Simulation summary

AM05 gives CsSnClIBr [Pmmm] (2 + 2 superlattice) a V/N of 40.0 Å^3/atom.

PBEsol gives Pb2HfZrO6 [P4mm] (2 + 2 superlattice) a V/N of 14.2 Å^3/atom.

EAM (force field) predicts that PtAu intermetallic [Cmme, #67] ((2,2) superlattice) has a V/N of 16.4 Å^3/atom.

SevenNet-l3i5 (machine-learned potential) predicts that hcp Ir [P63/mmc] has a V/N of 14.5 Å^3/atom. Experiment gives Ir (Fm-3m) a volume of 14.15 Å³/atom (diffraction).

PET-MAD-S 1.6+D3(BJ) (machine-learned potential) gives Sc4AlGaN6 (scandium aluminum gallium nitride) [Pmmm, #47] ((1,1) superlattice) a V/N of 10.4 Å^3/atom.

SevenNet-0 (machine-learned potential) predicts that ordered In0.5Ga0.5As0.5P0.5 [Pmm2, #25] has a V/N of 24.8 Å^3/atom.

PBEsol gives TiVO4 (titanium vanadium oxide) [P-42_1m, #113] ((2,2) superlattice) a V/N of 10.0 Å^3/atom.

PET-MAD-S 1.6 (machine-learned potential) predicts that LiScSe2 (lithium scandium selenide) [P-6m2, #187] has a V/N of 24.2 Å^3/atom.

PBEsol gives Nb4CNO2 [R-3m] (2 + 2 superlattice) a V/N of 11.1 Å^3/atom.

PBE predicts that ordered NiS0.5Se0.5 [P-6m2, #187] has a V/N of 14.5 Å^3/atom.

SevenNet-l3i5 (machine-learned potential) predicts that Hf3O (hafnium oxide) [P6_322, #182] has a V/N of 17.5 Å^3/atom.

PET-OMat-S (machine-learned potential) gives WN (tungsten nitride) [P6_3/mmc, #194] a V/N of 10.3 Å^3/atom. As measured, WN (P-6m2) has a volume of 10.23 Å³/atom (diffraction).